Task: estimate the r2SCAN+rVV10 result for MgSe [R3m, No. 160].
Answer: volume 26 Å³ per atom

Task: estimate the PET-OMat-S+D3(BJ) (machine-learned potential) result for Ba₂Cl₂S [P3̄m1, No. 164].
Answer: volume 32 Å³ per atom

In experiments on unstrained Sb (R-3m), the volume is 30.21 Å³/atom (299 K, diffraction).
Task: estimate the PBEsol+SOC result for rhombohedral Sb (-1% biaxial strain in the (11-20) plane).
Answer: volume 30 Å³ per atom

Q: What does DFT (PBEsol) give for xenotime-type AsGdO₄?
A: The volume is 13 Å³ per atom.

Task: estimate the r2SCAN+D3(BJ) result for AlLiO₈Se₂ [C2/m, No. 12].
Answer: volume 11 Å³ per atom

Q: What does r2SCAN meta-GGA give for AgAu₂In₆Ni₃ [R3̄, No. 148] (+4.5% biaxial strain in the (0001) plane)?
A: The volume is 21 Å³ per atom.

Q: What does r2SCAN+rVV10 give for MnTa₂V₃ [R3̄m, No. 166]?
A: The volume is 14 Å³ per atom.

Task: estimate the DFT (PBEsol) result for CuGaMgPt [F4̄3m, No. 216].
Answer: volume 14 Å³ per atom